{"formula": "Hf₂Mo₃B₄", "sg": "Pnma, orthorhombic", "xc": "DFT-r2SCAN", "average volume per atom [Å³ per atom]": 12.0}
{"formula": "TiPd4", "sg": "I4/m", "xc": "DFT-r2SCAN", "number of electrons in occupied 3d states per Ti atom": 2.6, "occupied Ti 3d band centre relative to EF [eV]": -2.42, "number of electrons in occupied 4d states per Pd atom": 9.3, "occupied Pd 4d band centre relative to EF [eV]": -3.08}
{"formula": "CrI₂·2H₂O", "sg": "C2/m, monoclinic", "xc": "DFT-HSE06", "calculated direct band gap [eV]": 2.59, "calculated SOC-corrected band gap [eV]": 2.42}
{"formula": "SrCuF₆", "sg": "R3̄m, rhombohedral", "xc": "DFT-r2SCAN", "Fermi-level density of states [per eV per atom]": 0.32}
{"formula": "K2ZnCoF6", "sg": "P4/mmm", "xc": "r2SCAN+U", "mh* (ab plane) [m0]": 13}
{"formula": "Ba₂GeTe₅", "sg": "Pnma, orthorhombic", "xc": "r2SCAN+rVV10", "average volume per atom [Å³ per atom]": 35.5}
{"formula": "V₃CoNi₁₂", "sg": "P4/mmm, tetragonal", "xc": "DFT-r2SCAN", "electric field gradient (EFG) Vzz at cobalt nuclei [×10²¹ V/m²]": -3.91, "asymmetry parameter of the electric field gradient at Co": 0.00, "Co NQCC (absolute value) [MHz]": 39.7, "frequency of the uppermost Co NQR line [MHz]": 8.52}
{"formula": "BiZn₂IrO₈", "sg": "Cmmm, orthorhombic", "xc": "DFT-r2SCAN", "orbital-resolved DOS at EF for Bi 6s (eV⁻¹ per Bi atom)": 0.003, "orbital-resolved DOS at EF for Bi 6p (eV⁻¹ per Bi atom)": 0.010, "orbital-resolved DOS at EF for Zn 3d (eV⁻¹ per Zn atom)": 0.043, "orbital-resolved DOS at EF for Ir 5d (eV⁻¹ per Ir atom)": 0.44, "orbital-resolved DOS at EF for O 2p (eV⁻¹ per O atom)": 0.13}
{"formula": "La₂Au₃In", "sg": "Fmmm, orthorhombic", "xc": "DFT-r2SCAN", "Im ε_inter at ħω = 3 eV": 7.1, "Im ε_inter at ħω = 5 eV": 7.2}
{"formula": "Mg6NiPd5", "sg": "Cmmm", "xc": "DFT-r2SCAN", "compression modulus [GPa]": 103}
{"formula": "Rb₂HAsO₄·2H₂O", "sg": "P2₁/c, monoclinic", "xc": "DFT-r2SCAN", "DOS effective mass md* of the conduction band [m0]": 0.51, "NC (300 K) [cm⁻³]": 9.2e+18, "splitting between the lowest and second-lowest conduction bands [eV]": 0.63, "hole mass [m0]": 37, "DOS effective mass m*_DOS (holes) [m0]": 19, "effective density of states in the valence band at 300 K [cm⁻³]": 2.1e+21}
{"formula": "CoAl₂O₄ (cobalt(II) aluminate)", "sg": "P3m1, trigonal", "xc": "r2SCAN+U", "calculated direct band gap [eV]": 3.28, "lab value": "CoAl2O4 (Fd-3m): band gap 3.9 eV (powder, nanostructure, diffuse reflectance)"}
{"formula": "NbFe₄P₂", "sg": "P4₂/mnm, tetragonal", "xc": "DFT-r2SCAN", "average volume per atom [Å³ per atom]": 12.1}
{"formula": "Rb₃TiF₆", "sg": "P1̄, triclinic", "xc": "DFT-HSE06", "calculated E_gap [eV]": 3.34}
{"formula": "ScAu6Si2", "sg": "P4/mmm", "xc": "DFT-r2SCAN", "average volume per atom [Å³ per atom]": 17.5}
{"formula": "ScCl", "sg": "R-3m", "xc": "r2SCAN+rVV10", "Js [T]": 0.22, "spin polarization P at the Fermi energy [%]": -75}
{"formula": "C₂₂H₁₀Br₂F₄", "sg": "P1̄, triclinic", "xc": "r2SCAN+rVV10", "C44 [GPa]": 7.8, "C55 [GPa]": 4.0, "C66 [GPa]": 2.7, "C14 [GPa]": -2.1, "C15 [GPa]": -1.5, "C16 [GPa]": -0.3}
{"formula": "KYW2O8", "sg": "C2/c", "xc": "r2SCAN shifted to the HSE06 gap", "n∞": 2.05, "high-frequency dielectric constant": 4.20, "index of refraction n for 589 nm light": 2.10, "Δn(λ → ∞)": 0.046, "refractive-index anisotropy at 589 nm": 0.049, "Abbe's number": 31, "lab value": "refractive index 2.01 (monoclinic I2/c, at 1000 nm, middle principal value)"}
{"formula": "ordered AgTe₀.₅S₁.₅", "sg": "Cmc2₁, orthorhombic", "xc": "r2SCAN+rVV10", "average volume per atom [Å³ per atom]": 25.1, "lab value": "AgTe0.5S1.5 (Cc): volume 22.90 Å³/atom (diffraction)"}
{"formula": "Ga₂TeSe₂", "sg": "Cc, monoclinic", "xc": "r2SCAN+rVV10", "bulk-to-shear modulus ratio": 1.51, "longitudinal sound velocity [km/s]": 3.51, "sound velocity vT (shear mode) [km/s]": 2.08, "mean sound speed [km/s]": 2.30, "Debye temp. [K]": 229, "κL,min [W/m-K]": 0.47}
{"formula": "Zr2Ni3Sn2", "sg": "R3m", "xc": "DFT-r2SCAN", "orbital-resolved DOS at EF for Zr 4d (eV⁻¹ per Zr atom)": 0.52, "orbital-resolved DOS at EF for Ni 3d (eV⁻¹ per Ni atom)": 0.47, "orbital-resolved DOS at EF for Sn 5s (eV⁻¹ per Sn atom)": 0.008, "orbital-resolved DOS at EF for Sn 5p (eV⁻¹ per Sn atom)": 0.16}
{"formula": "NaTlI2", "sg": "R-3m", "xc": "r2SCAN+rVV10", "me* in the ab plane [m0]": 0.61, "electron effective mass along [001] [m0]": 0.34}
{"formula": "C7H13InO2", "sg": "P-1", "xc": "r2SCAN+rVV10", "mean atoms-in-molecules (AIM) basin volume for In [Å³]": 17.1, "mean atoms-in-molecules (AIM) basin volume for H [Å³]": 6.8, "mean atoms-in-molecules (AIM) basin volume for C [Å³]": 10.6, "mean atoms-in-molecules (AIM) basin volume for O [Å³]": 16.4}
{"formula": "KPrF₄", "sg": "Pnma, orthorhombic", "xc": "DFT-r2SCAN", "effective mass of electrons along the crystallographic a axis [m0]": 1.1, "me* along b [m0]": 1.2, "electron effective mass along [001] [m0]": 5.9}